How well do first-principles methods describe KMo3O6(PO4)2 (P21/m)?

Volume. In the lab it is 13.54 Å³/atom (diffraction). Calculations give 13.84 Å³/atom with r2SCAN+U.